Compound, Symmetry, System, experimental value, Method, Remark, Result
Mg2Zn5O7, #8, (001)-plane biaxial strain: +2.4%, -, DFT (PBEsol), -, mean electron effective mass 0.20 electron masses
TiNbCrN3, #44, -, -, PET-OMat-S (machine-learned potential), without LO-TO splitting, highest zone-center phonon frequency 575 cm⁻¹
ordered PbHf0.5Zr0.5O3, #99, "(110) biaxial strain, ε∥ = +1.6%, ε⊥ = 0", -, DFT (PBEsol), -, "energy relative to the unstrained cell 6.628 meV/atom; mean in-plane stress, positive in tension 4.776 GPa"
ordered GaSe0.75S0.25, #156, -, -, PBEsol0, -, computed band gap 2.3 eV
Li2NbBiO6, #148, -, -, DFT (PBEsol), -, formation energy -1.9 eV per atom
TaTiRu2, P4/mmm, +1.5% biaxial strain in the (100) plane, -, DFT (PBEsol), -, lattice constant c 6.348 Å; density 11.92 g/cm³; mean distance to the nearest neighbour 2.675 Å; shortest distance from Ti to its first shell of neighbours 2.657 Å; longest distance from Ti to its first shell of neighbours 2.657 Å; strain normal to the (100) plane -1.357 %
AlWCo6, #123, -, -, DFT (PBE), -, density of states within about 0.2 eV of the Fermi level 1.152 states/eV per atom; spin polarisation near the Fermi level -25.18 %; largest spin moment on one atom 0.604 μB
CoNi2Si6, #164, (0001)-plane biaxial strain: -1.5%, -, DFT (PBE), -, "density of states within about 0.2 eV of the Fermi level 0.190 states/eV per atom; mean in-plane stress, positive in tension -4.947 GPa"
hexagonal close-packed platinum, -, (0001)-plane biaxial strain: +4.5%, -, LAK, doubtful, density of states within about 0.2 eV of the Fermi level 2.423 states/eV per atom
MoWS4, -, "sheet, +3% biaxial strain in its plane", -, DFT (LDA), -, ionization potential 5.9 eV
ordered CdSe0.2Te0.8, #139, external pressure of 3 GPa, "CdSe0.2Te0.8 (alloy, F-43m) at ambient pressure: band gap 1.43 eV (photoluminescence)", DFT (LDA), -, computed band gap 0.0 eV
ordered Sn0.5Si2.5N4, #6, -, -, PET-OMat-S+D3(BJ) (machine-learned potential), -, elastic Debye temperature 692.1 K
NbCrCN, P3m1, -, -, DFT (PBEsol), -, volume 10 Å³ per atom
V2Se3Te, P3m1, -, -, PBE+D3(BJ), -, "resistivity times mean free path, ρλ (in the basal plane) 15.13 10⁻¹⁶ Ω m²"
Ge2BiGaTe5, #156, "P3m1 site ordering, fraction of unlike pairs = 30%", -, rev-vdW-DF2, -, volume 29 Å³ per atom
ScGa2AlO6, #146, -, -, BLYP, -, hole mass (harmonic mean over directions) 2.173 m_e
Au2Ag7Sn3, #38, [010]–[100] shear strain: +3.6%, -, DFT (r2SCAN), -, energy relative to the unstrained cell -0.488 meV/atom; shear stress -0.284 GPa
BiFeO2F2, C2/c, -, -, PBE+U, -, net magnetic moment 0.0 μB per atom
PtCu, #123, external pressure of 12 GPa, -, DFT (PBE), -, density of states within about 0.2 eV of the Fermi level 0.859 states/eV per atom; mean Fermi velocity 4.116 10⁵ m/s
Al2NP, #160, "ε_[11-20] = +0.5%, uniaxial", -, PBE+D3(BJ), -, "energy relative to the unstrained cell 0.117 meV/atom; uniaxial stress, positive in tension 0.600 GPa"
MnCr2O4 (manganese chromite), #109, (100)-plane biaxial strain: +3%, "unstrained MnCr2O4 (Fd-3m): band gap 2.5 eV (single crystal, 10 K, optical conductivity onset from reflectivity)", HSEsol, -, computed band gap 3.7 eV
NbSSe, #156, -, -, PBE+D3(BJ), -, volume 20 Å³ per atom
Ga2SeS, -, sheet, -, hybrid DFT (HSE06), doubtful, ionization potential 6.0 eV
Zn2CdSe3, #36, -, -, Stillinger-Weber (force field), -, volume 24 Å³ per atom